Hf3SnS5Te3 [P3m1] by r2SCAN+rVV10 -> heat of formation -1.23 eV atom⁻¹
ordered Hf0.5Zr0.5Mg2 [Immm, no. 71] by GGA-PBEsol -> cell volume per atom 21.4 Å3/atom
Nb6PdPt [Pm-3, no. 200] by GGA-PBEsol (remark: doubtful) -> electronic DOS in a window of about ±0.2 eV centered on the Fermi energy 1.177 states/eV per atom
PdTeO3 [P21/m, no. 11], biaxial ε_∥ = -1%, (001) plane by evGW0@PBEsol -> strong-absorption onset (α = 10 μm⁻¹) 2.791 eV, R(589 nm) 19.78 %, refractive index at 589 nm 2.601, absorption index k at 589 nm 0.037, refractive index at 193 nm 2.151, absorption index k at 193 nm 1.262
elemental chlorine [Pbca, no. 61], under 2 GPa pressure by r2SCAN-L -> calculated smallest direct gap 2.337 eV
VFeIr2 [Pmmm, no. 47] by SevenNet-0 (machine-learned potential) (remark: without LO-TO splitting) -> maximum zone-center phonon frequency (no LO-TO splitting) 240 1/cm
disodium oxide [Fd-3m, no. 227], biaxial ε_∥ = +1%, (111) plane by LDA -> cell volume per atom 39.4 Å3/atom [experimental value: unstrained Na2O (Fm-3m): volume 14.25 Å³/atom (diffraction)]
Au4Ge [I4/m, no. 87], in the unit cell of Au4Sn by HSE06 -> electronic DOS in a window of about ±0.2 eV centered on the Fermi energy 0.318 states/eV per atom
ordered K1.75Li1.25SbO4 [P2, no. 3] by SevenNet-0 (machine-learned potential) -> heat of formation -1.64 eV atom⁻¹
ordered MnIr2Ga0.5Al0.5 [P4/mmm, no. 123] by TASK -> electronic DOS in a window of about ±0.2 eV centered on the Fermi energy 0.460 states/eV per atom, spin polarization near E_F 73.32 %, highest spin magnetic moment among all atomic sites 3.984 μ_B
Sr2MgNbO6 [C2/m, no. 12], biaxial ε_∥ = +1.5%, (001) plane by PET-OMat-S (machine-learned potential) -> cell volume per atom 13.5 Å3/atom
MnCu3Te4 [P-42m], on the lattice of MnFe3Te4 by PBEsol+DMFT -> largest long-lived d-shell local moment in the paramagnetic state 3.247 μ_B, largest unscreened (instantaneous) d-shell local moment 3.506 μ_B
ordered Ta1.25Nb0.75MnIn [I4mm, no. 107], under 5 GPa pressure by GGA-PBEsol -> calculated VBM–CBM gap 0.00 eV
NaBe4As3 [R-3m, no. 166] by r²SCAN -> hole effective mass m_h* harmonically averaged over directions 0.337 m_e
V5Re6Si [Cmmm] by r²SCAN -> electronic DOS in a window of about ±0.4 eV centered on the Fermi energy 0.428 states/eV per atom
BaCr2O4 [I41/amd, no. 141], in the unit cell of BaMo2O4 by r²SCAN -> mean nearest-neighbor separation 2.111 Å, avg. NN distance at the Cr site (6 neighbors) 2.133 Å
ordered Si0.25Ge0.75 [P-4m2, no. 115] by LDA -> heat of formation 0.01 eV atom⁻¹
Zn3Al3Si2TaO14 [P321, no. 150] by GGA-PBEsol -> calculated smallest direct gap 3.528 eV
ordered Mo0.5W0.5ZrS4 [P3m1, no. 156] by r2SCAN-L -> electronic DOS in a window of about ±0.4 eV centered on the Fermi energy 0.240 states/eV per atom
Ag2Li2TiS4 [I-42m, no. 121], +2% [001] uniaxial strain, lateral dimensions fixed by HSE06 -> mean nearest-neighbor separation 2.376 Å, shortest Ti–neighbor distance in the first coordination shell 2.261 Å, distance from titanium to the furthest atom in its first coordination sphere 2.261 Å
In2GaP3 [Immm, no. 71] by PET-OMat-S (machine-learned potential) -> heat of formation 0.03 eV atom⁻¹
strontium diiodide [P63/mmc, no. 194] by AM05 -> heat of formation -1.90 eV atom⁻¹ [experimental value: SrI2 (Pbca): formation enthalpy -135.5 kcal/mol (298 K)]
GeBiSe3 [R-3] by PBEsol+D3 -> calculated VBM–CBM gap 0.40 eV
AgCu4PtSn2 [Pmm2, no. 25] by PET-OMat-S (machine-learned potential) -> heat of formation -0.07 eV atom⁻¹
Fe4ZnGa3 [R-3m, no. 166] by HSE06 -> electronic DOS in a window of about ±0.2 eV centered on the Fermi energy 0.291 states/eV per atom, spin polarization near E_F -38.14 %, highest spin magnetic moment among all atomic sites 2.951 μ_B
Ca2HgO2Br2 [C2/m] by MS2 (remark: doubtful: it includes the strain energy of another functional's geometry) -> heat of formation -2.04 eV atom⁻¹
Mg2Zr2Mn [I4/mmm, no. 139], -2% uniaxial strain parallel to [110] by r²SCAN -> a-axis length 3.125 Å, unit-cell edge length c 20.77 Å, calculated density 4.686 g/cm³, mean nearest-neighbor separation 2.851 Å, shortest Zr–neighbor distance in the first coordination shell 2.668 Å, distance from zirconium to the furthest atom in its first coordination sphere 2.746 Å
CZGS [Ama2, no. 40] by r²SCAN -> median ħω of optical transitions 4.928 eV
IrCu5 [R32, no. 155], biaxial ε_∥ = -2.25%, (10-10) plane by GGA-PBEsol -> cell volume per atom 11.7 Å3/atom
C4H9NO4Se [Pc, no. 7], biaxial ε_∥ = -0.8%, (001) plane by PET-OMat-S+D3(BJ) (machine-learned potential) -> cell volume per atom 9.5 Å3/atom
TiNbN2 [R-3m], on the lattice of TiVN2 by r²SCAN -> electronic DOS in a window of about ±0.2 eV centered on the Fermi energy 0.355 states/eV per atom, mean Fermi velocity ⟨v_F⟩ 8.183 10⁵ m/s
C26H16S2 [P21/c, no. 14] by MS0 (remark: doubtful: it includes the strain energy of another functional's geometry) -> heat of formation -0.05 eV atom⁻¹